Experimentally, unstrained ZnGeAs2 (I-42d) has a band gap of 1.15 eV.
Q: What does HSE give for chalcopyrite ZnGeAs2 (I-42d) (+3% (100) biaxial strain)?
A: The computed Eg^dir is 0.628 eV, the energy relative to the unstrained structure is 13.44 meV per atom and the mean in-plane stress σ∥ (positive = tensile) is 3.111 GPa.

Experimentally, GeSe2 (P21/c) has a band gap of 2.5 eV (crystalline).
Q: What does GGA-PBEsol give for GeSe2 (P4_12_12)?
A: The computed Eg^dir is 1.397 eV.